NdIr2 in Fd-3m by MACE-MPA-0 (machine-learned potential) -> ΔEf -0.7 eV/atom; vs experiment: formation enthalpy = -202.8 kJ/mol (powder, direct synthesis calorimetry)
Sr2RuAlO6 in Fm-3m by SCAN+rVV10 (remark: not the ground state) -> ΔEf -2.7 eV/atom
C4 Si1 Ti1 V2 in P3m1 by rSCAN (remark: doubtful: it includes the strain energy of another functional's geometry) -> ΔEf -0.1 eV/atom
Ni1 Y1 Zr2 in P4mm by GGA-PBEsol -> ΔEf -0.2 eV/atom
Hg1 Na2 S4 Si1 in I-42m by PET-OMat-S (machine-learned potential) -> ΔEf -0.8 eV/atom
Ca4 Cu1 Zn1 in P4/mmm by MS2 (remark: doubtful: it includes the strain energy of another functional's geometry) -> ΔEf 0.0 eV/atom
Ag1 Au1 Cu3 in C2/c by r2SCAN meta-GGA -> ΔEf 0.0 eV/atom
Au2 Cd1 Si1 Te4 in I-4 by HSE06 hybrid DFT -> ΔEf -0.2 eV/atom
Al1 In1 Zr2 in P4/mmm by SCAN -> ΔEf -0.5 eV/atom
Ag5 Pd1 in P-62m by r2SCAN meta-GGA -> ΔEf 0.0 eV/atom
Cu1 In1 Si1 Te4 in I-4 by MACE-MPA-0 (machine-learned potential) -> ΔEf -0.2 eV/atom
NbRuRhPt in Pmmm by PET-OMAD-S (machine-learned potential) -> ΔEf -0.5 eV/atom
Zr2TiS3H3Br3 in Cm by RPA@r2SCAN -> ΔEf -1.3 eV/atom
Bi7SbSe12 in Pm by rVV10 -> ΔEf -0.3 eV/atom
Cu2 S1 Se1 Si1 Te1 in P21 by AM05 (remark: doubtful: it includes the strain energy of another functional's geometry) -> ΔEf -0.2 eV/atom
Cs1 H2 I1 in Pmmn by r2SCAN+D4 -> ΔEf -1.0 eV/atom
WRuCoPd in Pmmm by HSE06 hybrid DFT -> ΔEf 0.0 eV/atom
Cs1 K1 S1 in R-3m by r2SCAN meta-GGA -> ΔEf -1.2 eV/atom
Cu2 V1 Zn3 in P4/mmm by MS-PBEl -> ΔEf -0.1 eV/atom
Br2 Cl1 In1 in P1 by r2SCAN+D3(BJ) -> ΔEf -1.3 eV/atom
Mo1 N6 V5 in P-62m by r2SCAN meta-GGA -> ΔEf -1.2 eV/atom
Al1 In3 P2 Sb2 in Cm by HSE06 hybrid DFT -> ΔEf -0.3 eV/atom
H8 Pd1 Pt1 Sr2 in C2/m by DFT-LDA (remark: doubtful: it includes the strain energy of another functional's geometry) -> ΔEf -0.6 eV/atom
Au2 In8 Ni1 Pd1 in I4/mmm by DFT-LDA (remark: doubtful: it includes the strain energy of another functional's geometry) -> ΔEf -0.3 eV/atom
TiTaSi2 in Immm by GGA-PBEsol -> ΔEf -0.5 eV/atom
Al2 Cu1 Ni1 in I-4m2 by MACE-MPA-0 (machine-learned potential) -> ΔEf -0.4 eV/atom
Ag1 Sr1 Zn1 in P-6m2 by mBEEF (remark: doubtful: it includes the strain energy of another functional's geometry) -> ΔEf -0.3 eV/atom
Ga3PAs2 in I4/mmm by MACE-MPA-0 (machine-learned potential) -> ΔEf -0.1 eV/atom
Br6 Mn1 Pt1 in R-3 by r2SCAN meta-GGA -> ΔEf -0.7 eV/atom
NbWMo2Si8 in P4/mmm by r2SCAN meta-GGA -> ΔEf -0.4 eV/atom
Cd2 Cl1 I5 Mn1 in Cm by rVV10 -> ΔEf -0.9 eV/atom
Ag3 Bi2 Ce1 in P-3m1 by DFT-LDA -> ΔEf -0.2 eV/atom